Computed values

Within PBEsol, tetragonal ScTiN2 (P4/mmm, No. 123) is found to have a mean density of states in a window of roughly ±0.4 eV centred on E_F of 0.276 states/eV per atom. MnFe2 (C2/m) was studied in rSCAN (remark: doubtful), where its mean density of states in a window of roughly ±0.4 eV centred on E_F equals 0.858 states/eV per atom and its largest single-site spin moment (m_max) equals 2.258 μB. Within r²SCAN+rVV10, monoclinic W2V2S5Te3 (Cm, No. 8) is found to have a mean density of states in a window of roughly ±0.4 eV centred on E_F of 0.419 states/eV per atom. stage-2 lithiated graphite (LiC12) was studied in LDA, where its mean density of states in a window of roughly ±0.4 eV centred on E_F equals 0.124 states/eV per atom. orthorhombic MnCoNi2 (Pmmm, No. 47) (uniaxially strained by +1% along [001], zero transverse strain) was studied in PW91, where its mean density of states in a window of roughly ±0.4 eV centred on E_F equals 1.190 states/eV per atom and its largest single-site spin moment (m_max) equals 2.914 μB. monoclinic W2Mo2SeTe7 (Pm, No. 6) (ε_biax = -1% in the (001) plane) was studied in PBE+D3(BJ), where its mean density of states in a window of roughly ±0.4 eV centred on E_F equals 0.309 states/eV per atom, its total energy per atom referenced to zero strain equals 1.971 meV per atom and its mean in-plane stress (negative in compression) equals -1.435 GPa. As measured, SrRuO3 (Pnma) has an ordered moment of 1.4 μB (for Ru, neutron powder diffraction). SrRuO3 (Imma) was studied in LDA, where its mean density of states in a window of roughly ±0.4 eV centred on E_F equals 0.640 states/eV per atom, its electron spin polarization in an energy window around E_F equals -15.65 % and its largest single-site spin moment (m_max) equals 1.063 μB. Within LDA, orthorhombic TaVSe5 (Cmmm, No. 65) is found to have a mean density of states in a window of roughly ±0.4 eV centred on E_F of 0.706 states/eV per atom.